Computed values

At the PBEsol level, Mg7HgO8 (Cmmm) shows a heat of formation of -2.4 eV per atom.
According to PET-OMat-S (machine-learned potential), LiYAuTl (F-43m) has a heat of formation of -0.5 eV per atom.
At the HSE06 level, SrPt4O8 (R-3m) (cell parameters taken from SrNi4O8) shows a computed E_gap of 0.0 eV.
According to MACE-MPA-0 (machine-learned potential), CdGa2O4 (Imma) has a bulk modulus K of 160 GPa.
At the AM05 level, MgZn2O3 (I-4m2) (at 2 GPa) shows a computed E_gap of 1.6 eV. Measurements on MgZn2O3 (alloy, P63mc) find a band gap of 3.99 eV (film, optical transmission).
At the r2SCAN level, ZrNiGe (P4/nmm) shows a volume per atom of 16 Å^3/atom.
According to LDA, In2BiSbSe4Te2 (Cm) (remark: doubtful: it includes the strain energy of another functional's geometry) has a heat of formation of -0.3 eV per atom.
At the r2SCAN level, Rh3Sb (I4/mmm) shows a (ρλ)_ab of 7.924 10⁻¹⁶ Ω m² and a c-axis resistivity–mean free path product of 9.655 10⁻¹⁶ Ω m².